{"formula": "HfSnO4", "sg": "P21/m", "xc": "HSE06@PBE", "theoretical bandgap [eV]": 3.98}
{"formula": "Mo2S3Se", "sg": "P21/m", "experimental value": "Mo2S3Se (alloy, P63/mmc): optical gap 1.79 eV (1 layer, photoluminescence)", "xc": "GW (G0W0@PBE)", "theoretical bandgap [eV]": 1.19}
{"formula": "GaAlN2", "sg": "P3m1", "case": "+2% (0001) biaxial strain", "xc": "PBEsol+D3(BJ)", "theoretical bandgap [eV]": 2.61}
{"formula": "BaCoF4", "sg": "Cmc21", "xc": "LDA", "theoretical bandgap [eV]": 0.00}
{"formula": "SnSi4Ge5", "sg": "Cm", "case": "ε_[001] = +3%, uniaxial", "xc": "GFN1-xTB (tight binding)", "theoretical bandgap [eV]": 0.24}
{"formula": "AlBN2", "sg": "R3m", "case": "+1% (0001) biaxial strain", "xc": "GW (G0W0@PBE)", "theoretical bandgap [eV]": 4.66}
{"formula": "cubic gallium mononitride", "case": "ε_[001] = +2.25%, uniaxial", "experimental value": "unstrained GaN (zincblende, F-43m): band gap 3.23 eV (298 K)", "xc": "PBE0@PBE", "theoretical bandgap [eV]": 3.28}
{"formula": "zirconium titanate (ZrTiO4)", "sg": "C2/m", "case": "+0.75% (010) biaxial strain", "experimental value": "unstrained ZrTiO4 (alloy, Pbcn): band gap 3.65 eV (diffuse reflectance at room temperature)", "xc": "PBEsol", "theoretical bandgap [eV]": 3.35}
{"formula": "vacancy-ordered double perovskite cesium chlorostannate", "sg": "Fm-3m", "experimental value": "optical gap 4.66 eV (diffuse reflectance)", "xc": "GW (G0W0@PBE)", "theoretical bandgap [eV]": 5.26}
{"formula": "SbVC2", "sg": "P63mc", "xc": "revPBE", "remark": "doubtful: the gap is so narrow that the bands may be crossed or inverted", "theoretical bandgap [eV]": 0.07}
{"formula": "InGaS2", "case": "2D form", "xc": "WC", "theoretical bandgap [eV]": 2.01}
{"formula": "LiAgZn2", "sg": "Fm-3m", "xc": "PBEsol", "theoretical bandgap [eV]": 0.00}
{"formula": "TiSi2C3", "sg": "I-4m2", "case": "+2% biaxial strain in the (001) plane", "xc": "GW (G0W0@PBE)", "theoretical bandgap [eV]": 1.33}
{"formula": "GaAlSb2", "sg": "Pmn21", "xc": "PBE", "theoretical bandgap [eV]": 0.45}
{"formula": "MgCd3Te4", "sg": "Cm", "case": "+2.4% (010) biaxial strain", "xc": "HSE06@PBE", "theoretical bandgap [eV]": 1.63}
{"formula": "BiSbSe2Te", "case": "sheet, +1% uniaxial strain along a shortest lattice vector", "xc": "RPBE", "theoretical bandgap [eV]": 0.91}
{"formula": "La2Ru6SiGe3", "sg": "P-6m2", "case": "-2.4% (0001) biaxial strain", "xc": "PBEsol", "theoretical bandgap [eV]": 0.00}
{"formula": "Pb2SSe", "sg": "R-3m", "experimental value": "PbS0.5Se0.5 (alloy, Fm-3m): band gap 0.33 eV (300 K)", "xc": "LDA", "theoretical bandgap [eV]": 0.22}
{"formula": "zinc-blende gallium monophosphide", "experimental value": "band gap 2.26 eV (300 K)", "xc": "r2SCAN", "theoretical bandgap [eV]": 1.91}
{"formula": "Au2AgIn", "sg": "P3m1", "xc": "PBE", "theoretical bandgap [eV]": 0.00}
{"formula": "NaIn", "sg": "Fd-3m", "xc": "PBE+D3(BJ)", "theoretical bandgap [eV]": 0.00}
{"formula": "CaPd2Si2", "sg": "I4/mmm", "xc": "PW91", "theoretical bandgap [eV]": 0.00}
{"formula": "PdCo3GeSi3", "sg": "R3", "case": "biaxially strained by +2% in the (0001) plane, cell otherwise fixed", "xc": "PBEsol", "theoretical bandgap [eV]": 0.00}
{"formula": "ScInGa2O6", "sg": "R3", "case": "ε_[1-100] = -1%, uniaxial", "xc": "PBEsol", "theoretical bandgap [eV]": 2.79}